Calculated properties

With PET-MAD-S 1.6+D3(BJ) (machine-learned potential), we obtain for RaSnH₆ in R3̄ a minimum optical phonon frequency ω_min at the Γ point (imaginary modes negative) of 100.7 cm^-1.
Calculations on ZrSc5Ru8In2 in P2/m with r²SCAN yield a density of 8.560 g/cc, an average nearest-neighbor distance ⟨dNN⟩ of 2.742 angstrom, a cell length a of 7.822 angstrom, a b of 4.537 angstrom, a length of lattice vector c of 7.858 angstrom and a conventional-cell β of 109.6 deg.
With PET-OMat-S (machine-learned potential), we obtain for Ti7MnB8 in Cm a bulk elastic modulus of 183 GPa.
With r²SCAN, we obtain for PtCoAl in P6̄2m an electronic density of states near the Fermi level (within about 0.2 eV) of 0.364 states/eV per atom, a spin polarization ratio near the Fermi energy of -20.28 %, a Hill shear modulus of 43.08 GPa, a Hill-averaged Young's modulus of 119.4 GPa, a largest local spin magnetic moment μ_spin of 1.507 μ_B and a total energy with respect to the C2/m structure of 166.1 meV atom⁻¹.
With MACE-MPA-0 (machine-learned potential), we obtain for ordered Cs₁.₅Li₁.₅As in R3̄m a minimum optical phonon frequency ω_min at the Γ point (imaginary modes negative) of 29.73 cm^-1.
With SG4, we obtain for ZrPd5In in P4/mmm a ΔHf of -0.6 eV atom⁻¹.
Calculations on YSn3 in Cmcm (at 2 GPa) with PET-OMat-S (machine-learned potential) yield a Hill shear modulus of 30.04 GPa, a Hill-averaged Young's modulus of 78.04 GPa, a polycrystalline Poisson's ratio ν (Hill average) of 0.299, a longitudinal wave speed cL in a polycrystal of 3.855 km/s, a transverse sound velocity vt of the polycrystalline aggregate of 2.065 km/s and a Debye temperature (elastic) of 231.1 K. In the lab, YSn3 (Pm-3m) at ambient pressure shows a Debye temperature of 210 K (calorimetric).
With SG4, we obtain for Hg2SiS4 in I-42m a ΔHf of -0.4 eV atom⁻¹.
Calculations on Sr₂MgH₆ in P3̄m1 (uniaxial strain ε = -1% along [112̄0]) with LDA yield a theoretical band gap of 2.4 eV.
With GGA-PBEsol, we obtain for V₂C in P3̄m1 (at the lattice parameters of Ta₂C) a theoretical band gap of 0.0 eV. As measured, unstrained VC0.5 (alloy, orthorhombic, Pbcn) has a band gap of 0 eV (a metal, no gap).
With MACE-MPA-0 (machine-learned potential), we obtain for UCo₄Al in F4̄3m (remark: without LO-TO splitting) an ω_max(Γ) of 317 cm^-1.
With optB86b-vdW, we obtain for Ta2MnSe4 in C2/m (spins 120° spiral) a net magnetic moment μ of 0.0 μB/atom.
Calculations on Pt2Si in I4/mmm with vdW-DF-cx yield a mean atomic volume of 16 A^3/atom. Experiment gives it a volume of 15.49 Å³/atom (diffraction).
With PET-OMat-S (machine-learned potential), we obtain for Nb₂Pt₅Al in Pmmm a Hill shear modulus of 54.15 GPa, a Hill-averaged Young's modulus of 150.6 GPa, a polycrystalline Poisson's ratio ν (Hill average) of 0.391, a longitudinal wave speed cL in a polycrystal of 4.424 km/s, a transverse sound velocity vt of the polycrystalline aggregate of 1.872 km/s and a Debye temperature (elastic) of 250.3 K.
Calculations on AlZr₅C₆ in C2/m with r²SCAN yield a mean bond length between the Al site and its 6 nearest neighbours of 2.322 angstrom.
With r²SCAN+D3(BJ), we obtain for C₆H₆IP in P2₁/m (uniaxial strain ε = -2.4% along [010]) a conduction-band effective mass of 1.26 m_e.
Calculations on PbHg₃Te₄ in I4̄2m with PBE0 yield a theoretical band gap of 1.5 eV.
Calculations on InGa4Al2N7 in R3m with MACE-MPA-0 (machine-learned potential) yield a minimum optical phonon frequency ω_min at the Γ point (imaginary modes negative) of 59.72 cm^-1.
With GGA-PBEsol, we obtain for AsInPbCl6 in P312 (on the lattice of ScInPbCl6) (remark: doubtful) a conduction-band effective mass of 0.52 m_e.
Calculations on Zr₂Ti₅C₃N₄ in R3m with GGA-PBEsol yield a mean atomic volume of 10 A^3/atom.
With SCAN, we obtain for VNiGe in P6̄m2 ([0001]–[11̄00] shear strain: +4.5%) an electronic density of states near the Fermi level (within about 0.2 eV) of 0.998 states/eV per atom and a Fermi velocity averaged over the Fermi surface of 1.900 10⁵ m/s.
With HSE, we obtain for Mo₂CrMn in Fm3̄m a mean atomic volume of 13 A^3/atom.
With GAM, we obtain for Mo4IrRhCu2 in P4/mmm a mean atomic volume of 14 A^3/atom.
With PBEsol+DMFT, we obtain for Sr₂CuFeO₃Se in P4/nmm a largest long-lived d-shell local moment in the paramagnetic state of 4.661 μ_B and an instantaneous d-shell moment (maximum over sites) of 4.693 μ_B.
Calculations on HfZrV₂N₄ in P3m1 with mBEEF yield a net magnetic moment μ of 0.2 μB/atom.
With SevenNet-0 (machine-learned potential), we obtain for Au₂HgSiSTe₃ in Cm (remark: without LO-TO splitting) an ω_max(Γ) of 470 cm^-1.
Calculations on Hf₃Mo₂C₃N₂ in I4/mmm with SevenNet-0 (machine-learned potential) yield a Hill shear modulus of 72.89 GPa, a Hill-averaged Young's modulus of 199.2 GPa, a C11 of 399.9 GPa, a C12 of 251.7 GPa, a C13 of 177.2 GPa and a C33 of 289.9 GPa.
Calculations on C₂H₆Zn in P2₁/c (at p = 2 GPa) with HSE06+D3 yield a cell length a of 3.725 angstrom, a length of lattice vector c of 7.067 angstrom, a density of 2.081 g/cc, an average nearest-neighbor distance ⟨dNN⟩ of 1.184 angstrom, a shortest C nearest-neighbour distance of 1.090 angstrom and a maximum distance from C to its first-shell neighbors of 1.092 angstrom. In experiments on C2H6Zn (P21/c), a = 7.457 Å (single crystal, 150 K, single-crystal X-ray diffraction, on the paper's own axes).
Calculations on HfGe₂SiO₈ in Pmmn with r²SCAN yield an onset energy of strong light absorption (abs. coeff. 10/μm) of 5.055 eV, a reflectivity R(λ = 589 nm) of 11.55 %, an index of refraction at 589 nm of 2.030, an optical extinction coefficient at a wavelength of 589 nm of 0.000, an index of refraction at 193 nm of 2.389 and an optical extinction coefficient at a wavelength of 193 nm of 0.457.
With HSE, we obtain for CuSnSb₂ in I4̄2d (at p = 1.5 GPa) an electronic density of states near the Fermi level (within about 0.2 eV) of 0.450 states/eV per atom.
Calculations on SnSi₂ in Pmna (uniaxial strain ε = +1% along [010]) with PET-OMat-S (machine-learned potential) yield a mean atomic volume of 25 A^3/atom.
Calculations on CN in F-43m with r²SCAN yield an electronic density of states near the Fermi level (within about 0.2 eV) of 0.584 states/eV per atom, a Fermi velocity averaged over the Fermi surface of 6.156 10⁵ m/s and a total energy with respect to the Pnnm structure of 2084 meV atom⁻¹.